Computed values

| Crystal | Space group | Method | Remark | Result | measured |
|---|---|---|---|---|---|
| As2 Cd2 Ga2 Hg1 S1 Se2 | Imm2 | r²SCAN | - | calculated smallest direct gap 0.52 eV | - |
| Hg1 O6 Ti2 Zn1 | R3 | r²SCAN | - | calculated smallest direct gap 2.48 eV; calculated band gap including spin-orbit coupling 2.42 eV | - |
| Ca1 Cl5 Li1 Sn1 | P1 | HSE06 | - | calculated smallest direct gap 4.33 eV; calculated band gap including spin-orbit coupling 4.25 eV | - |
| In1 Mg2 Sb1 Te2 | R3m | HSE06 | - | calculated smallest direct gap 1.34 eV | - |
| Ba2 Nb1 O6 Tl1 | Fm-3m | HSE06 | - | calculated smallest direct gap 4.08 eV; density ρ 7.49 g/cm³; ΔE vs. competing phases -23 meV atom⁻¹ | - |
| ZnCo2O4 (zinc cobaltite) | P2/m | HSE06 | - | calculated smallest direct gap 3.05 eV | ZnCo2O4 (Fd-3m): optical gap = 2.26 eV (film, optical transmission) |
| PbBi2Te4 | R-3m | HSE06+D3 | - | calculated smallest direct gap 0.77 eV; density ρ 8.28 g/cm³; ΔE vs. competing phases 2 meV atom⁻¹ | density = 7.93 g/cm³ (trigonal, X-ray density) |
| wurtz-stannite Ag2CdGeS4 | - | HSEsol | - | calculated smallest direct gap 1.71 eV; density ρ 4.92 g/cm³; ΔE vs. competing phases -12 meV atom⁻¹ | density = 4.8334 g/cm³ (orthorhombic, Pmn2_1, X-ray density); Ag2CdGeS4 (orthorhombic, Pna2_1, Pna21): band gap = 2.32 eV |
| Al4 Cu4 P12 Se4 Si7 | P-4 | HSE06 | - | calculated smallest direct gap 1.92 eV; calculated band gap including spin-orbit coupling 1.89 eV; density ρ 3.45 g/cm³; ΔE vs. competing phases 15 meV atom⁻¹ | - |
| Ba1 F2 O3 W1 | P21 | HSE06 | - | calculated smallest direct gap 5.14 eV; calculated band gap including spin-orbit coupling 5.02 eV; density ρ 5.74 g/cm³; ΔE vs. competing phases 19 meV atom⁻¹ | - |
| Na2 Te2 V1 | R-3m | HSE06+D3 | - | calculated smallest direct gap 2.69 eV; density ρ 4.66 g/cm³; ΔE vs. competing phases 209 meV atom⁻¹ | - |
| Al1 As1 Ge2 Si2 | P3m1 | HSE06 | - | calculated smallest direct gap 1.15 eV | - |
| Cs3(P2O2F10)(PF6) | P-1 | HSE06 | - | calculated smallest direct gap 6.62 eV | - |
| Al2 Hg1 P4 Si1 | I-42m | HSE06 | - | calculated smallest direct gap 2.42 eV; calculated band gap including spin-orbit coupling 2.36 eV; density ρ 4.07 g/cm³; ΔE vs. competing phases -5 meV atom⁻¹ | - |
| magnesiochromite (magnesium chromite) | - | HSE06 | - | calculated smallest direct gap 4.76 eV | MgCr2O4 (Fd-3m): band gap = 3.1 eV (nanostructure) |
| Be2TeSe | I-42d | HSE06 | - | calculated smallest direct gap 2.93 eV; calculated band gap including spin-orbit coupling 2.72 eV | - |
| cubic chromium(III) nitride | - | HSE06 | - | calculated smallest direct gap 1.87 eV | - |
| Al1 As2 Ga1 Ge1 Si1 | P3m1 | r2SCAN+rVV10 | - | calculated smallest direct gap 1.52 eV | - |
| Ge1 H3 Si1 | P-3 | r2SCAN+rVV10 | - | calculated smallest direct gap 0.98 eV | - |
| B1 F4 N1 O3 S1 | P-1 | HSE06 | - | calculated smallest direct gap 3.18 eV | - |
| H4 Mg3 O1 | Cmcm | HSE06 | - | calculated smallest direct gap 5.45 eV | - |
| ZnO (zinc monoxide) | P4/nmm | HSE06 | - | calculated smallest direct gap 2.28 eV | ZnO (wurtzite, P63mc): band gap = 3.4 eV (300 K) |
| LiVO3 (lithium metavanadate) | R-3 | HSE06 | - | calculated smallest direct gap 4.10 eV | LiVO3 (C2/c): band gap = 3.1 eV (powder, 295 K, diffuse reflectance) |
| Ba4 Fe2 H15 K1 Li2 | P-3m1 | HSE06 | - | calculated smallest direct gap 3.28 eV | - |
| TlHg3Cd3GeAs3S12 | R3 | HSE06 | - | calculated smallest direct gap 2.87 eV | - |
| K2InGaSn4 | I-42d | HSE06 | - | calculated smallest direct gap 1.02 eV | - |
| Ca2 O7 Ru2 | Fd-3m | HSE06 | - | calculated smallest direct gap 0.85 eV | - |
| SiTe2 (silicon ditelluride) | Ibam | HSE06 | - | calculated smallest direct gap 1.15 eV | - |
| Ag3Ge5As6 | I-43m | HSE06 | - | calculated smallest direct gap 0.97 eV; density ρ 6.11 g/cm³; ΔE vs. competing phases 10 meV atom⁻¹ | - |
| layered perovskite neodymium dititanate | - | HSE06 | 4f levels left out | calculated smallest direct gap 4.54 eV | - |
| Cs2 I4 La2 O6 Se1 Te1 | Pm | HSE06 | - | calculated smallest direct gap 4.43 eV; calculated band gap including spin-orbit coupling 4.09 eV; density ρ 4.22 g/cm³; ΔE vs. competing phases 19 meV atom⁻¹ | - |
| wurtzite GaAs | P63mc | HSE06 | - | calculated smallest direct gap 1.35 eV | GaAs (sphalerite, F-43m): band gap = 1.42 eV (298 K) |